Calculated properties

* Pt3ZnY2 (R-3m, No. 166), lattice fixed to that of Y2ZnNi3: r²SCAN lowest optical phonon at the zone centre (negative if imaginary) 52.28 cm⁻¹
* RhAlF6 (R-3, No. 148): HSE calculated band gap 4.38 eV
* Mg3ZnO4 (Cmmm): SCAN0 calculated band gap 6.50 eV
* AgSbO2 (C2/c, No. 15), lattice fixed to that of NaSbO2: r²SCAN mean distance to the nearest neighbour 2.066 Å, mean distance from the Ag site to its 6 nearest neighbours 2.596 Å
* GaGeBi (R-3m, No. 166): r²SCAN volume 29.0 Å³/atom
* W2InGaO8 (Imm2), at 1.5 GPa: GGA-PBEsol density of states within about 0.4 eV of the Fermi level 0.442 states/eV per atom
* Mo2VTiN2 (Imm2, No. 44): GGA-PBEsol resistivity at 300 K 30.1 μΩ cm
* Au2Br3Cl (Pm, No. 6): rev-vdW-DF2 formation energy -0.28 eV/atom
* La2O2Se (P-3m1), at 2 GPa: HSE volume 20.2 Å³/atom [measured: La2O2Se (P-3m1) at ambient pressure: volume 20.44 Å³/atom (diffraction)]
* Zr2P2O (C2/m), -1% biaxial strain in the (100) plane: r²SCAN+SOC density of states within about 0.2 eV of the Fermi level 0.148 states/eV per atom, energy relative to the unstrained cell 2.687 meV/atom, mean in-plane stress, positive in tension -2.314 GPa
* AlSc2Cu3O6 (C2/m, No. 12): GGA-PBEsol static dielectric constant 12.5
* HfSnO3 (R3m, No. 160): GGA-PBEsol electron effective mass 0.38 m_e
* CdCN2 (R-3m, No. 166): DSH calculated band gap 4.52 eV
* MgZn2Te3 (Cmc21): GGA-PBEsol volume 29.7 Å³/atom
* AlPd2Pt (P4/mmm, No. 123): r²SCAN+SOC volume 14.6 Å³/atom
* SnAu (P2/m, No. 10): HISS calculated band gap 0.00 eV [measured: SnAu (B8_1, P63/mmc): band gap 0 eV (a metal, no gap)]
* Al8Si (I4/mmm, No. 139): OFR2 (remark: doubtful: it includes the strain energy of another functional's geometry) formation energy 0.06 eV/atom
* MoPtS3Te (P3m1): rVV10 volume 21.3 Å³/atom
* D022 Pd3Nb: r²SCAN+SOC volume 15.3 Å³/atom [measured: volume 15.01 Å³/atom (diffraction)]
* Cu3Ni (I4/mmm, No. 139): GGA-PBEsol resistivity from phonons at 300 K (in the basal plane) 2.481 μΩ cm, resistivity from phonons at 300 K (along c) 2.039 μΩ cm, electron-phonon coupling constant λ 0.081, electrons' mean free path at 300 K 36.33 nm [measured: Cu0.75Ni0.25 (alloy, Fm-3m): resistivity 30.6 μΩ cm (polycrystal, 293 K, annealed, nominal composition)]
* Sc3Al (I4/mmm): r²SCAN formation energy -0.23 eV/atom
* alpha-GeTe (R3m, No. 160): HSE (remark: doubtful: it includes the strain energy of another functional's geometry) formation energy -0.04 eV/atom [measured: formation enthalpy -7.8 kcal/mol (298 K)]
* Ni2PtMnN (P4/mmm, No. 123): HSE (remark: doubtful) volume 11.6 Å³/atom
* In5As2Sb3 (R-3m, No. 166): GGA-PBEsol bulk modulus 61 GPa